Ca3GeN3 (R-3): theory against experiment

Lattice constant a. Calculations give 9.181 Å with DFT-HSE06 and 9.176 Å with DFT-r2SCAN. In the lab it is 9.208 Å (powder X-ray diffraction).

Lattice constant c. Calculations give 9.289 Å with DFT-r2SCAN and 9.29 Å with DFT-HSE06. In the lab it is 9.268 Å (powder X-ray diffraction).